{"formula": "hcp Ag", "sg": "P63/mmc", "measured": "Ag (Fm-3m): plasma energy = 9.01 eV, plasma energy = 9 eV, plasma energy = 9 eV (approximate, Drude plasma energy)", "xc": "LDA (VWN)", "density of states within about 0.2 eV of the Fermi energy [states/eV per atom]": 0.278, "⟨v_F⟩ [10⁵ m/s]": 12.93, "Drude ħω_p (rms average over x, y and z) [eV]": 9.109, "basal-plane Drude plasma energy ħω_p [eV]": 9.125, "unscreened plasma frequency along c [eV]": 9.077, "bulk resistivity × MFP, directional mean [10⁻¹⁶ Ω m²]": 8.211}
{"formula": "α-GeTe", "sg": "R3m", "case": "-2% biaxial strain in the (0001) plane", "measured": "unstrained GeTe (Fm-3m): volume = 27.16 Å³/atom (diffraction)", "xc": "DFT-r2SCAN", "mean atomic volume [A^3/atom]": 27.5}
{"formula": "Na₂ClF", "sg": "No. 123", "xc": "DFT-PBEsol", "compression modulus [GPa]": 32}
{"formula": "RuOsAl₄", "sg": "No. 65", "xc": "PET-OMAD-S (machine-learned potential)", "mean atomic volume [A^3/atom]": 13.7}
{"formula": "antifluorite Na₂S", "sg": "No. 225", "xc": "PBEsol on HSE06 bands+SOC", "electron mobility averaged over all directions at 300 K [cm2/V·s]": 85.49, "electron mobility μ_n (avg. in strained plane, T = 300 K) [cm2/V·s]": 85.49, "electron mobility perpendicular to the strained plane at 300 K [cm2/V·s]": 85.49}
{"formula": "alpha-BeSO₄", "xc": "DFT-PBEsol", "low-frequency dielectric constant": 4.4}
{"formula": "LiPb₂Sn", "sg": "No. 225", "xc": "DFT (LDA)", "remark": "doubtful: it includes the strain energy of another functional's geometry", "formation energy from the elements [eV/atom]": -0.08}
{"formula": "LiBSiO4", "sg": "I-4", "case": "+0.8% biaxial strain in the (001) plane", "measured": "unstrained LiBSiO4 (I-4): a = 4.379, c = 6.778 Å (diffraction)", "xc": "DFT-PBEsol", "unit-cell parameter a [angstrom]": 4.442, "cell length c [angstrom]": 6.790, "ρ [g/cm³]": 2.722, "mean distance to the closest neighbouring atom [angstrom]": 1.578, "shortest Li–neighbor distance in the first coordination shell [angstrom]": 2.033, "distance from lithium to the furthest atom in its first coordination sphere [angstrom]": 2.033}
{"formula": "Cs₂PtC₂", "sg": "No. 164", "measured": "volume = 28.71 Å³/atom (diffraction)", "xc": "DFT-PBEsol", "mean atomic volume [A^3/atom]": 28.2}
{"formula": "LiCu2Zn", "sg": "Fm-3m", "xc": "DFT (LDA)", "formation energy from the elements [eV/atom]": -0.10}
{"formula": "WVC2", "sg": "Pmm2", "xc": "revPBE", "density of states within about 0.2 eV of the Fermi energy [states/eV per atom]": 0.726, "⟨v_F⟩ [10⁵ m/s]": 2.946}
{"formula": "dolomite CaMgC₂O₆", "case": "at 12 GPa", "measured": "CaMgC2O6 (R-3) at ambient pressure: C13 = 59 GPa (Brillouin scattering); CaMgC2O6 (dolomite, R-3) at ambient pressure: shear modulus = 45 GPa (isotropic polycrystalline average), Young's modulus = 116.6 GPa, C11 = 205 GPa, C12 = 71 GPa (298 K)", "xc": "DFT-PBEsol", "VRH shear modulus G [GPa]": 54.21, "E_Hill [GPa]": 145.2, "elastic tensor component C11 [GPa]": 288.7, "elastic tensor component C12 [GPa]": 123.3, "elastic tensor component C13 [GPa]": 112.7}
{"formula": "stishovite (SiO2)", "sg": "P42/mnm", "case": "+1% uniaxial strain along [110]", "measured": "unstrained SiO2 (P42/mnm): optical gap = 8.75 eV (single crystal, 290 K, optical absorption threshold)", "xc": "HSE06@PBE", "computed smallest direct gap [eV]": 7.438}
{"formula": "face-centered cubic Li", "measured": "Li (Im-3m): shear modulus = 4 GPa (298 K, Hill average of elastic constants measured by nanoindentation); Li (bcc, Im-3m): Young's modulus = 11.5 GPa", "xc": "DFT (LDA)", "density of states within about 0.2 eV of the Fermi energy [states/eV per atom]": 0.496, "⟨v_F⟩ [10⁵ m/s]": 7.793, "VRH shear modulus G [GPa]": 5.96, "E_Hill [GPa]": 15.79, "elastic tensor component C11 [GPa]": 17.63, "elastic tensor component C12 [GPa]": 13.62}
{"formula": "CuAl", "sg": "No. 166", "xc": "PET-OMAD-S (machine-learned potential)", "compression modulus [GPa]": 108}
{"formula": "ScAlN2", "sg": "P-4m2", "xc": "DFT-PBE", "mean atomic volume [A^3/atom]": 12.6}